Calculated properties

We ran LAK on Ca2FeTaO6 (No. 123) (remark: doubtful) and found that its largest single-site spin moment (m_max) is 4.131 μ_B. We ran r2SCAN+rVV10 on 1T-TaS2 and found that its volume is 19.5 A^3/atom. As measured, TaS2 (Fmm2) has a volume of 35.06 Å³/atom (diffraction). We ran PBE+D3(BJ) on HfReSe4 (No. 10) and found that its average nearest-neighbor distance at the 6-coordinate Re site is 2.555 Å. When ScY2AlO6 (No. 187) is calculated with MACE-MPA-0+D3(BJ) (machine-learned potential), the polycrystalline shear modulus in the Voigt-Reuss-Hill approximation is 67.76 GPa, the Young's modulus (Voigt–Reuss–Hill average) is 177.7 GPa, the single-crystal elastic constant C11 is 222.6 GPa, the single-crystal elastic constant C12 is 118.8 GPa, the single-crystal elastic constant C13 is 123.0 GPa and the single-crystal elastic constant C33 is 239.5 GPa.